formula & symmetry & system & theory & atomic volume [Å3/atom] & lab value \\
\hline
tetragonal BaYCuCoO5 & P4mm, tetragonal & - & CHGNet 0.3.0 (machine-learned potential) & 13.2 & - \\
NiHgF3 & Pm-3m & - & DFT (r2SCAN) & 13.0 & - \\
monoclinic K2Ti3VO9 & C2/m, monoclinic & - & PBE+U & 13.8 & - \\
delafossite CuTaN2 & - & -1.6% biaxial strain in the (10-10) plane & PET-OMAD-S (machine-learned potential) & 11.9 & unstrained CuTaN2 (R-3m): volume = 12.38 Å³/atom (293 K, diffraction) \\
orthorhombic HfZrSi2O8 & Amm2, orthorhombic & - & PBE+D3(BJ) & 11.1 & - \\
Fe3CoB4 & Imm2 & -0.5% uniaxial strain along [100] & SCAN & 7.8 & - \\
tetragonal NbF5 & I4/m, tetragonal & - & r2SCAN+D3(BJ) & 13.7 & NbF5 (C2/m): volume = 14.72 Å³/atom (diffraction) \\
cubic Sr2MgReO6 & Fm-3m, cubic & - & DFT (r2SCAN) & 12.3 & Sr2MgReO6 (I4/mmm): volume = 12.30 Å³/atom (diffraction) \\
tetragonal ordered CdS0.5Se0.5 & P4/nmm, tetragonal & - & rev-vdW-DF2 & 21.8 & - \\
cubic AlN & Fm-3m, cubic & - & DFT (PBE) & 8.4 & AlN (P63mc): volume = 10.43 Å³/atom (diffraction) \\
ScAl3O6 & P-3m1 & at 12 GPa & DFT (PBE) & 9.5 & - \\
Cu2ZnSnSe4 & I-42m & +3% biaxial strain in the (001) plane & DFT (PBE) & 24.4 & unstrained Cu2ZnSnSe4 (I-42m): volume = 22.93 Å³/atom (diffraction) \\
TiSiC2 & P63mc & - & DFT (PBE) & 11.8 & - \\
hexagonal La4MgOS6 & P63mc, hexagonal & +3% uniaxial strain along [0001] & DFT (PBE) & 22.9 & - \\
CdSnSi2O7 & C2 & - & DFT (PBE) & 12.3 & - \\
Co2ReCrO6 & R3 & - & PBE+U & 10.7 & - \\